First-principles data

molybdenum tin sulfide (MoSn₄S₁₀) (space group P3̄m1, No. 164)
functional: rev-vdW-DF2
formation energy from the elements: -0.51 eV per atom

C18H4Cl4Sb4S4 (space group P-1)
functional: r2SCAN+D3(BJ)
formation energy from the elements: 0.19 eV per atom

AlB2N2P (space group Imm2)
functional: MS2
remark: doubtful: it includes the strain energy of another functional's geometry
formation energy from the elements: -0.62 eV per atom

LiLuNiSn intermetallic (space group F4̄3m, No. 216)
functional: LAK
formation energy from the elements: -0.52 eV per atom

Pt₅PdZn₄ intermetallic (space group P4/mmm, No. 123)
functional: GGA-PBEsol
formation energy from the elements: -0.46 eV per atom

lithium lead oxide (Li₂PbO₃) (space group Cmc2₁, No. 36)
functional: r²SCAN
remark: doubtful: it includes the strain energy of another functional's geometry
formation energy from the elements: -1.52 eV per atom

strontium titanium tin oxide (Sr₃TiSnO₇) (space group I4mm, No. 107)
functional: GGA-PBEsol
formation energy from the elements: -2.79 eV per atom

CMoO₂Sr (space group P4/mmm, No. 123)
functional: RPA@r2SCAN
formation energy from the elements: -1.33 eV per atom

MoCu₅ intermetallic (space group P6̄2m, No. 189)
functional: SevenNet-l3i5 (machine-learned potential)
formation energy from the elements: 0.23 eV per atom

Cd₂HgS₂Te (space group Imm2, No. 44)
functional: vdW-DF
remark: doubtful: it includes the strain energy of another functional's geometry
formation energy from the elements: -0.46 eV per atom

lanthanum iron iridium silicide (LaFeIrSi₂) (space group F222, No. 22), F222 site ordering
functional: optB88-vdW
remark: doubtful: it includes the strain energy of another functional's geometry
formation energy from the elements: -0.79 eV per atom

Zr₈Mo intermetallic (space group I4/mmm, No. 139)
functional: BEEF-vdW
remark: doubtful: it includes the strain energy of another functional's geometry
formation energy from the elements: 0.06 eV per atom

MnFe5CoGe (space group P2/m), P2/m order with 32% unlike pairs
functional: SevenNet-0 (machine-learned potential)
formation energy from the elements: -0.10 eV per atom

ordered In₀.₂₅Al₀.₇₅As₀.₂₅Sb₀.₇₅ (space group P3m1, No. 156)
functional: PET-OMat-S (machine-learned potential)
formation energy from the elements: -0.18 eV per atom

ordered In₀.₂₅Al₀.₁₂₅Ga₀.₆₂₅P₀.₇₅As₀.₂₅ (space group Pm, No. 6)
functional: r²SCAN
formation energy from the elements: -0.46 eV per atom

InS₃Sb (space group Cmc2₁, No. 36)
functional: r2SCAN+D3(BJ)
formation energy from the elements: -0.55 eV per atom

nickel indium tin antimonide (Ni₄InSn₂Sb) (space group I4/mmm, No. 139)
functional: DFT-LDA
formation energy from the elements: 0.07 eV per atom

ZrSn (space group Cmcm)
functional: r2SCAN+SOC
remark: doubtful: it includes the strain energy of another functional's geometry
formation energy from the elements: -0.51 eV per atom

ordered Ga₀.₂Al₀.₈Sb (space group I4̄m2, No. 119)
functional: SCAN
formation energy from the elements: -0.20 eV per atom

NbAg4 (space group R-3m)
functional: GGA-PBEsol
formation energy from the elements: 0.10 eV per atom

MnPt7 (space group Cmmm)
functional: optPBE-vdW
remark: doubtful: it includes the strain energy of another functional's geometry
formation energy from the elements: -0.13 eV per atom

K2NbVS4 (space group P-6m2)
functional: HSE
remark: doubtful: it includes the strain energy of another functional's geometry
formation energy from the elements: -1.19 eV per atom

barium manganese gallium oxide (Ba₂MnGa₂O₆) (space group R3̄m, No. 166)
functional: r2SCAN+rVV10
formation energy from the elements: -2.34 eV per atom

S₃SnTeTi (space group P3m1, No. 156)
functional: LAK
remark: doubtful: it includes the strain energy of another functional's geometry
formation energy from the elements: -0.74 eV per atom

delta′-Ti2N (space group I41/amd)
functional: SevenNet-l3i5 (machine-learned potential)
formation energy from the elements: -1.36 eV per atom
measured: Ti2N (P42/mnm): formation enthalpy = -397.4 kJ/mol, or -1.373 eV/atom (handbook value quoted as experimental)

Co2Cu3 (space group R-3m)
functional: mBEEF
remark: doubtful: it includes the strain energy of another functional's geometry
formation energy from the elements: 0.03 eV per atom

B₂GaO₆Sc (space group R3̄, No. 148)
functional: GGA-PBEsol
formation energy from the elements: -2.65 eV per atom

barium tantalum oxide (Ba₂TaO₄) (space group I4/mmm, No. 139)
functional: TM
formation energy from the elements: -2.92 eV per atom

Ni₂CuAgIn₂ intermetallic (space group Amm2, No. 38)
functional: BEEF-vdW
remark: doubtful: it includes the strain energy of another functional's geometry
formation energy from the elements: 0.04 eV per atom

Al₃AsTe₄Zn (space group P1, No. 1)
functional: GGA-PBEsol
formation energy from the elements: -0.39 eV per atom

magnesium lanthanum aluminum oxide (MgLaAlO₄) (space group Aem2, No. 39)
functional: MACE-MPA-0 (machine-learned potential)
formation energy from the elements: -3.04 eV per atom

Co₃Au₂AgPb₂ intermetallic (space group Amm2, No. 38)
functional: GGA-PBEsol
formation energy from the elements: 0.36 eV per atom